First-principles data

crystal  space group  case  theory  remark  V/N [Å^3/atom]  measured
IrMoO$_5$  Pmma  -  PET-MAD-S 1.6 (machine-learned potential)  -  11.5  -
AuInO$_2$  P6$_3$/mmc  -1.2% uniaxial strain along [11-20]  DFT (PBEsol)  -  14.6  -
AlScTa$_2$O$_8$  P2  -  DFT-LDA  -  10.5  -
Sn3C5  P-43m  -  PET-OMat-S (machine-learned potential)  -  13.1  -
Sr$_3$Fe$_4$Al$_4$  I$\bar{4}$3m  -  DFT (PBE)  -  21.3  -
Mo$_3$Ag  P2/m  -  RPBE  -  16.5  -
ordered W$_{0.5}$Mo$_{0.5}$Se$_2$  P$\bar{6}$m2  -3.6% biaxial strain in the (0001) plane  rev-vdW-DF2  -  19.4  -
EuGa$_2$S$_2$Se$_2$  Pm  -  PET-OMat-S (machine-learned potential)  -  25.4  -
PbZrO$_3$  P4mm  -  DFT (PBE)  doubtful  14.9  PbZrO3 (Pbam): volume = 14.27 Å³/atom (100 K, diffraction)
CrTeO6  P4mm  -  PET-OMAD-S (machine-learned potential)  -  13.6  -
SnGeSi$_5$C$_5$  Cm  -2% biaxial strain in the (001) plane  PET-MAD-S 1.6 (machine-learned potential)  -  16.8  -
KScSn$_2$O$_6$  Amm2  at 8 GPa  r2SCAN meta-GGA  -  12.6  -
Ga$_2$AlAs$_3$  Imm2  +2% biaxial strain in the (001) plane  DFT (PBEsol)  -  23.2  -
Ta$_5$Ge$_3$  I4/mcm  -0.5% biaxial strain in the (001) plane  DFT (PBE)  -  16.7  -
BP  P$\bar{6}$m2  started as WC type  GFN1-xTB (tight binding)  -  11.0  BP (F-43m): volume = 11.68 Å³/atom (diffraction)
3R-MoS2  R3m  -  rev-vdW-DF2  -  17.8  volume = 17.68 Å³/atom (diffraction)